Calculated properties

When the (100) surface plane of ordered Ge0.25Si0.75O2 (Cmmm, orthorhombic) (film 9.1 angstroms in thickness) is calculated with GGA-PBEsol (remark: doubtful: it includes the strain energy of another functional's geometry), the surface energy γ is 1.37 J/m2.
We ran r²SCAN on oxygen-site nitrogen (N(O)) in HAlO2 (Pa-3, cubic) (1 of 16 replaced) and found that its total magnetization of the cell is 1 μ_B and its largest atomic spin magnetic moment is 0.381 μ_B.
We ran r²SCAN+D3(BJ) on PtAu (P4/mmm, tetragonal) (remark: doubtful) and found that its alloy formation energy referenced to the Fm-3m phases of platinum and gold is 72.17 meV per atom.
We ran SevenNet-0 (machine-learned potential) on L12 PtAu3 (Pm-3m) and found that its alloy formation energy referenced to the Fm-3m phases of platinum and gold is 19.12 meV per atom.
When SnGeSe2 (Pmc21) is calculated with LDA, the mean atomic volume is 23.7 Å^3/atom.
When a neutral aluminum-on-indium antisite defect (Al(In)) (site 1 of 3) in ordered In1.5Al0.5O3 (R3, rhombohedral) (relative to the pure elements, supercell of 40 atoms) is calculated with GGA-PBE, the formation enthalpy is -3.00 eV.
When a sheet of Sn3GeO4 is calculated with GGA-PBEsol, the mean nearest-neighbor separation is 2.036 angstrom, the separation of the outermost nuclei along the surface normal is 2.683 angstrom and the mean Ge–neighbor distance (3 nearest neighbors) is 1.946 angstrom.
When a neutral iodine vacancy defect (Vac(I)) in K3ClI2 (C2/m, monoclinic) (+2.4% biaxial epitaxial strain on (11-20) (ordered-phase indexing), 24-atom simulation cell, elemental phases as reference) is calculated with r²SCAN (remark: doubtful: it includes the strain energy of another functional's geometry), the formation enthalpy is 4.04 eV.
We ran HSE06@PBE on a two-dimensional structure of ordered W0.5Mo0.5Te2 (Pmma, orthorhombic) (2-layer stack) and found that its calculated smallest direct gap is 1.506 eV.
We ran GGA-PBE on ordered RuGe0.5Si0.5 (P2_1, monoclinic) (remark: doubtful: it includes the strain energy of another functional's geometry) and found that its formation energy is -0.41 eV/atom.
We ran PBE0@PBE on a two-dimensional structure of δ-gallium monoselenide (4-layer stack) and found that its calculated bandgap energy is 2.43 eV. Experiment gives GaSe (P63mc) a band gap of 3.5 eV (film, 1 layer, 77 K, scanning tunnelling spectroscopy).
When Cd substituting for In (site 2 of 2) in Sc2In2AlGaN6 (Pmm2) (1 in 4) is calculated with GGA-PBE, the ΔE_sub is 1.55 eV.